Within r2SCAN, NiSn (P6_3/mmc, No. 194) (uniaxial [0001] strain of +0.75%) is found to have a cell volume per atom of 17.0 Å3/atom. As measured, unstrained NiSn (P63/mmc) has a volume of 18.18 Å³/atom (diffraction).
Within HSE06, MnPd2Sn (Fm-3m) is found to have a ΔEf of -0.75 eV atom⁻¹.
Within rSCAN, Al3P2As (P3m1, No. 156) (biaxially strained by +0.75% in the (0001) plane) is found to have a calculated electronic band gap of 1.74 eV.
Within r2SCAN, RbLi2AsBr6 (R-3, No. 148) is found to have a calculated electronic band gap of 3.42 eV.
Pb2CdS2Se (P-3m1, No. 164) (at 2 GPa) was studied in HSE06, where its calculated electronic band gap equals 1.08 eV.
Ba2CdO3 (C2/c, No. 15) (at the lattice parameters of Ba2ZnO3) was studied in r2SCAN+D3(BJ), where its orientationally averaged electronic relative permittivity εr,∞ equals 4.281 and its n∞ (orientational average) equals 2.069.
Ag2Al2SSe3 (C2, No. 5) was studied in OFR2, where its calculated electronic band gap equals 1.58 eV.
Within PBEsol, kesterite Cu2ZnSnSe4 (biaxially strained by +1% in the (100) plane) is found to have a min. optical phonon freq. at Γ (imag. as negative) of 60.01 cm-1.
Within r2SCAN, Sr2AgMg (P4/mmm, No. 123) (at the lattice parameters of Sr2AgZn) is found to have a bulk resistivity at room temperature of 19.5 μΩ·cm.
Cs2ZnSn (Cmcm, No. 63) was studied in SevenNet-l3i5 (machine-learned potential) (remark: doubtful: it relaxed to a cell whose proportions differ from the given one's by over 8%), where its ΔEf equals -0.15 eV atom⁻¹.
Within HSE06, RbF2 (I4/mmm) (+1% uniaxial strain along [100]) is found to have a calculated electronic band gap of 0.00 eV.
LaBiRuAlO6 (R3, No. 146) was studied in r2SCAN, where its cell volume per atom equals 11.7 Å3/atom.
Within PBEsol+D3(BJ), InAlS3 (R3c, No. 161) (uniaxial [0001] strain of -4.5%) is found to have a calculated Eg^dir of 1.773 eV.
Mg2ZnO3 (P4/nmm, No. 129) was studied in PET-OMat-S (machine-learned potential), where its average lattice thermal conductivity at 300 K equals 9.706 W/mK, its phonon thermal conductivity perpendicular to the c-axis at 300 K equals 10.78 W/mK, its c-axis phonon thermal conductivity κph at T = 300 K equals 7.552 W/mK and its direction-averaged lattice contribution to the thermal conductivity at 300 K with every element isotopically pure equals 9.915 W/mK.
Within PBEsol, BaSiN2 (I-42d, No. 122) is found to have a Debye temperature derived from elastic moduli of 389.5 K.
Within HSE06, BaCu2O3 (Cmmm) (remark: without LO-TO splitting) is found to have a highest phonon wavenumber at q = 0 (without LO–TO splitting) of 606 cm-1.
Within PBEsol, BaTa2O6 (C2/m, No. 12) is found to have a bulk modulus B0 of 93 GPa.
Within HSE06, Zn5Cu3 (P4/mmm, No. 123) is found to have a D(E) averaged from about 0.2 eV below to about 0.2 eV above EF of 0.184 states/eV per atom.
Within PBEsol, Ti3C2Ge MAX phase (biaxially strained by +1.6% in the (0001) plane) is found to have a cell volume per atom of 12.3 Å3/atom.
InGaAsP (P-4m2) (+1.5% uniaxial strain along [001]) was studied in GFN1-xTB (tight binding), where its E_strain equals 0.887 meV per atom and its σ_uniaxial (tensile > 0) equals 0.789 GPa.
TaTiMo4 (P-3m1, No. 164) was studied in PBEsol, where its ΔEf equals -0.12 eV atom⁻¹.
Ga3AlBP5 (R3m, No. 160) (uniaxial [11-20] strain of -0.75%) was studied in HSE06 (remark: without LO-TO splitting), where its highest phonon wavenumber at q = 0 (without LO–TO splitting) equals 727 cm-1.
Within PBEsol, ZrTaC2 (P4mm, No. 99) is found to have a ΔEf of -0.82 eV atom⁻¹.
Within PET-OMAD-S (machine-learned potential), ScPt2Sn (I4/mmm, No. 139) is found to have a ΔEf of -0.90 eV atom⁻¹.